DFT results

MgZn3S3Te (P3m1, trigonal) | r2SCAN | electron effective mass m* 0.19 m₀
LaZrBiO6 (P312, trigonal) | SevenNet-l3i5 (machine-learned potential) (remark: without LO-TO splitting) | maximum zone-center phonon frequency (no LO-TO splitting) 599 cm^-1
Al3GaO6 (Pc, monoclinic) | PBEsol | theoretical VBM–CBM gap 4.36 eV; vs experiment: Al3GaO6 (alloy, R-3c): band gap 7.88 eV (film, XPS energy-loss onset)
SiC (I212121), at 20 GPa | r2SCAN (remark: without LO-TO splitting) | maximum zone-center phonon frequency (no LO-TO splitting) 951 cm^-1; vs experiment: SiC (3C (zinc blende), F-43m) at ambient pressure: highest zone-centre phonon 797.5 cm⁻¹ (292 K, FTIR reflectance)
VAl (R-3m, rhombohedral) | r2SCAN | electronic density of states near the Fermi level (within about 0.2 eV) 0.829 states/eV per atom | ⟨vF⟩ 3.328 10⁵ m/s | total-energy difference E − E_Cmmm 193.0 meV/atom
LaAlS2 (P21/m, monoclinic) | TPSS | formation energy from the elements -1.53 eV per atom
Sc3AgAl3Ge2 (P-62m) | PBEsol | mean atomic volume 17.6 Å^3/atom
Cu2InGaTe4 (I-4) | r2SCAN+D3(BJ) | theoretical VBM–CBM gap 1.22 eV; vs experiment: Cu2InGaTe4 (alloy, I-42d): band gap 1.27 eV (film, optical absorption)